Within WC, PtPd2Te3Se3 (P3m1) (remark: doubtful: it includes the strain energy of another functional's geometry) is found to have a formation energy of -0.28 eV per atom.
A freestanding sheet of Pt3PdSe8 (R-3m) (1 layer) was studied in rVV10, where its formation energy equals -0.19 eV per atom.
BaCuZn2 (R-3m) was studied in HSE06 hybrid DFT (remark: doubtful: it includes the strain energy of another functional's geometry), where its formation energy equals -0.14 eV per atom.
VW2Pd12 (I4/m) was studied in PET-OMat-S (machine-learned potential), where its formation energy equals -0.16 eV per atom.
Sc5S2 (C2/c) was studied in vdW-DF3-opt2 (remark: doubtful: it includes the strain energy of another functional's geometry), where its formation energy equals -1.13 eV per atom.
Within SCAN, ordered CoAl0.5Ga1.5 (Pn-3m) (remark: doubtful: it includes the strain energy of another functional's geometry) is found to have a formation energy of -0.17 eV per atom.
Within PET-OMat-S (machine-learned potential), BaCa3Pd (I4mm) is found to have a formation energy of -0.30 eV per atom.
GdNbO4 (P2/c) was studied in SevenNet-l3i5 (machine-learned potential), where its formation energy equals -3.07 eV per atom.
Within PET-MAD-S 1.6 (machine-learned potential), V5Sn (Cmmm) is found to have a formation energy of -0.06 eV per atom.
HfTi3Ni4Ga2Bi2 (C2) was studied in DFT (PBEsol), where its formation energy equals -0.46 eV per atom.
Within PET-OMAD-S (machine-learned potential), Hf3TiSe8 (P-3m1) (remark: doubtful: it includes the strain energy of another functional's geometry) is found to have a formation energy of -1.26 eV per atom.
Within BEEF-vdW, Ni8BC3 (P422) is found to have a formation energy of 0.30 eV per atom.
Within r2SCAN meta-GGA, MgTiNi (P4/nmm) is found to have a formation energy of -0.24 eV per atom.
CrMo2Co5 (Cmmm) was studied in DFT (PBEsol), where its formation energy equals 0.00 eV per atom.
In experiments on RuO2 (P42/mnm), the formation enthalpy is -305.1 kJ/mol (298 K, Kubaschewski thermochemical tables). Within r2SCAN+rVV10, RuO2 (C2/m) is found to have a formation energy of -1.13 eV per atom.
PdNiSi2 (P2_1/m) was studied in optB86b-vdW (remark: doubtful: it includes the strain energy of another functional's geometry), where its formation energy equals -0.49 eV per atom.
As measured, SrAl2O4 (P21) has a formation enthalpy of -2325 kJ/mol (298 K, Barin's thermochemical tables). Within r2SCAN+D3(BJ), SrAl2O4 (Ama2) (remark: doubtful: it includes the strain energy of another functional's geometry) is found to have a formation energy of -3.34 eV per atom.
TiMo8 (C2/m) was studied in MACE-MPA-0 (machine-learned potential), where its formation energy equals -0.09 eV per atom.
Within DFT-LDA, Li3Hg2In3Se3S5 (P1) (remark: doubtful: it includes the strain energy of another functional's geometry) is found to have a formation energy of -0.77 eV per atom.
Within HSE06 hybrid DFT, CaCuAs (I41md) (remark: doubtful: it includes the strain energy of another functional's geometry) is found to have a formation energy of -0.86 eV per atom.
Within SG4, TaPt8 (I4/mmm) (remark: doubtful: it includes the strain energy of another functional's geometry) is found to have a formation energy of -0.42 eV per atom.
Within r2SCAN meta-GGA, Cu6HfZr2As6 (P-31m) is found to have a formation energy of -0.56 eV per atom.
Sn4Hg2SeS2Te3 (Pm) was studied in HSE06 hybrid DFT, where its formation energy equals -0.27 eV per atom.
Na3InSb2 (P2_1/c) was studied in r2SCAN+rVV10, where its formation energy equals -0.51 eV per atom.